Computed values

Within RPA@r²SCAN, CuSnSb in F-43m is found to have an enthalpy of formation of 0.07 eV atom⁻¹. Within rVV10+SOC, titanium vanadium telluride (TiV3Te8) in R-3m (ferromagnetic alignment) is found to have a total magnetic moment per atom of 0.33 Bohr magnetons per atom. chromium tantalum niobium nitride (CrTa2NbN4) in R3m was studied in MACE-MPA-0 (machine-learned potential), where its lowest optical phonon frequency at Γ (imaginary shown as negative) equals -47.42 cm^-1. Within MS0, the Pt-Ni-Ag-Ru compound Pt2Ni2AgRu3 in I4mm (remark: doubtful: it includes the strain energy of another functional's geometry) is found to have an enthalpy of formation of 0.24 eV atom⁻¹. Fe4CoPd2Ni in P4/mmm was studied in PBEsol, where its total magnetic moment per atom equals 1.69 Bohr magnetons per atom. Au4MnSe4 in I-42m was studied in HSE06, where its average volume per atom equals 24.0 Å3/atom. molybdenum cobalt silicide (MoCoSi) in Pnma was studied in revTPSS, where its DOS near E_F (about ±0.4 eV) equals 0.812 states/eV per atom. C2H12N12O4 in C2/c (at 4 GPa) was studied in HSE06+D3, where its average volume per atom equals 8.1 Å3/atom. As measured, C2H12N12O4 (C2/c) at ambient pressure has a volume of 9.21 Å³/atom (173 K, diffraction). barium magnesium silver silicide (BaMg2AgSi) in I4mm ((001) biaxial strain, ε = +1%) was studied in r²SCAN, where its average volume per atom equals 25.4 Å3/atom. Within r²SCAN+rVV10, GeMnSe4 in P2/m (AFM stacking of FM (010) layers) is found to have a computed energy gap of 0.00 eV. the Co-Pt-Fe compound CoPt4Fe3 in I4/mmm was studied in PBEsol+DMFT (remark: not the ground state), where its maximum long-time d-shell magnetic moment in the paramagnetic phase equals 2.654 Bohr magnetons and its largest instantaneous d-shell moment m_inst equals 2.861 Bohr magnetons. Within LDA, HgSeSn4Te4 in I4mm is found to have a DOS near E_F (about ±0.2 eV) of 0.279 states/eV per atom. 2H-TaTe2 was studied in r²SCAN+rVV10, where its DOS near E_F (about ±0.2 eV) equals 0.891 states/eV per atom. Within LDA, NbZn2 in I4/mmm is found to have a lowest optical phonon frequency at Γ (imaginary shown as negative) of 168.1 cm^-1. Within PBEsol, distorted-rutile NbO2 in I41/a ((001) biaxial strain, ε = +1%) is found to have a computed lowest direct bandgap of 0.496 eV. Within PBEsol, the Sr-Mg-Sn compound Sr2MgSn3 in Cm is found to have a computed energy gap of 0.00 eV.